Calculated properties

When C9H8INO2S (P-1) is measured, a = 4.313, b = 9.435, c = 13.821 Å (298 K, on the paper's own axes). C9H8INO2S (P-1, #2) (at 3 GPa) was studied in r2SCAN+D3(BJ), where its lattice constant a equals 4.019 Å, its unit-cell parameter b equals 8.782 Å, its lattice parameter c equals 13.01 Å, its calculated density equals 2.374 g/cm^3, its average distance from each atom to its closest neighbor equals 1.241 Å and its shortest H nearest-neighbour distance equals 1.084 Å.
When C18H4Cl4N4S4 (P-1) is measured, a = 6.1, b = 7.63, c = 10.25 Å (single crystal, single-crystal X-ray diffraction, on the paper's own axes). Within HSE06+D3, C18H4Cl4N4S4 (P-1, #2) (at 2 GPa) is found to have a lattice constant a of 5.939 Å, a unit-cell parameter b of 7.398 Å, a lattice parameter c of 10.15 Å, a calculated density of 2.126 g/cm^3 and an average distance from each atom to its closest neighbor of 1.363 Å.
Ti5Ru3 (P4/mmm) was studied in r2SCAN, where its lattice constant a equals 3.071 Å, its lattice parameter c equals 12.67 Å, its calculated density equals 7.536 g/cm^3, its average distance from each atom to its closest neighbor equals 2.643 Å, its shortest Ru nearest-neighbour distance equals 2.637 Å and its longest Ru bond length in the first coordination shell equals 2.662 Å.
Experimentally, BaTiO3 (P4mm) has a = 3.999, c = 4.039 Å (tetragonal perovskite, powder XRD) and a density of 6.02 g/cm³ (300 K). tetragonal BaTiO3 (P4mm) was studied in PBEsol, where its lattice constant a equals 3.959 Å, its lattice parameter c equals 4.037 Å, its calculated density equals 6.119 g/cm^3, its average distance from each atom to its closest neighbor equals 2.089 Å and its shortest Ti nearest-neighbour distance equals 1.850 Å.
Within PBEsol, H6NiO3F3 (R3m) (remark: doubtful) is found to have a lattice constant a of 7.028 Å and a lattice parameter c of 7.411 Å.
Within r2SCAN+rVV10, MoTa2Se4Te2 (P3m1, #156) (+1.5% biaxial strain in the (0001) plane) is found to have a lattice constant a of 3.526 Å, a lattice parameter c of 20.62 Å, a calculated density of 7.693 g/cm^3, an average distance from each atom to its closest neighbor of 2.648 Å, a shortest Te nearest-neighbour distance of 2.718 Å and a longest Te bond length in the first coordination shell of 2.720 Å.
Mo2IrAg2Pt3 (Pmm2) was studied in r2SCAN, where its lattice constant a equals 2.754 Å, its unit-cell parameter b equals 4.553 Å, its lattice parameter c equals 9.859 Å, its calculated density equals 15.92 g/cm^3, its average distance from each atom to its closest neighbor equals 2.754 Å and its shortest Pt nearest-neighbour distance equals 2.754 Å.
Zn2PbO3 (Immm, #71) was studied in HSE06, where its lattice constant a equals 3.373 Å, its unit-cell parameter b equals 4.260 Å, its lattice parameter c equals 10.55 Å, its calculated density equals 8.455 g/cm^3, its average distance from each atom to its closest neighbor equals 2.127 Å and its shortest Zn nearest-neighbour distance equals 1.986 Å.
Within HSE06, AlLaTeSe (Pm, #6) is found to have a lattice constant a of 4.369 Å, a unit-cell parameter b of 12.90 Å, a lattice parameter c of 6.128 Å, a calculated density of 5.717 g/cm^3, an average distance from each atom to its closest neighbor of 2.733 Å and an angle between the a and c axes of the conventional cell of 110.0 degrees.
C8H26Al2N4 (P-1, #2) (at 6 GPa) was studied in r2SCAN+D3(BJ), where its lattice constant a equals 5.543 Å, its unit-cell parameter b equals 6.231 Å, its lattice parameter c equals 7.981 Å, its calculated density equals 1.509 g/cm^3, its average distance from each atom to its closest neighbor equals 1.172 Å and its shortest Al nearest-neighbour distance equals 1.566 Å.
Ni2Se (Cmcm, #63) (-2% uniaxial strain along [001]) was studied in r2SCAN+rVV10, where its lattice constant a equals 3.536 Å, its unit-cell parameter b equals 14.63 Å, its lattice parameter c equals 3.510 Å, its calculated density equals 7.185 g/cm^3, its average distance from each atom to its closest neighbor equals 2.291 Å and its shortest Ni nearest-neighbour distance equals 2.286 Å.
When SnAg4 (Mg type (hP2), P63/mmc) is measured, the density is 10 g/cm³. Within PBEsol, SnAg4 (R-3m, #166) is found to have a lattice constant a of 3.016 Å, a lattice parameter c of 34.96 Å, a calculated density of 9.950 g/cm^3 and an average distance from each atom to its closest neighbor of 2.875 Å.
In the lab, CO2 (dry ice, Pa-3) at ambient pressure shows a density of 1560 kg/m³. CO2 (Pbcn, #60) (at 4 GPa) was studied in HSE06+D3, where its lattice constant a equals 4.469 Å, its unit-cell parameter b equals 5.881 Å, its lattice parameter c equals 5.473 Å, its calculated density equals 2.033 g/cm^3, its average distance from each atom to its closest neighbor equals 1.160 Å and its shortest C nearest-neighbour distance equals 1.160 Å.
Within HSE06, MgCdZnSe2S (P1) is found to have a lattice constant a of 5.822 Å, a unit-cell parameter b of 5.827 Å, a lattice parameter c of 9.257 Å, a calculated density of 4.368 g/cm^3 and an average distance from each atom to its closest neighbor of 2.471 Å.
MgPb5Se3Te3 (P3m1, #156) was studied in HSE06, where its lattice constant a equals 4.395 Å, its lattice parameter c equals 21.73 Å, its calculated density equals 7.673 g/cm^3, its average distance from each atom to its closest neighbor equals 3.083 Å, its shortest Pb nearest-neighbour distance equals 3.079 Å and its longest Pb bond length in the first coordination shell equals 3.220 Å.
Within r2SCAN, Pt3Ni3VSi2 (I-4m2) (at 6 GPa) is found to have a lattice constant a of 3.722 Å, a lattice parameter c of 18.10 Å, a calculated density of 11.50 g/cm^3, an average distance from each atom to its closest neighbor of 2.367 Å and an average distance from the V site to its 8 nearest neighbors of 2.464 Å.